compound	symmetry	case	observed	theory	computed direct band gap [eV]
Sr2InTaO6	C2/m	on the lattice of Sr2GaTaO6	unstrained Sr2InTaO6 (P21/c): band gap = 3.84 eV (powder, diffuse reflectance)	DD-r2SCANH+SOC	7.291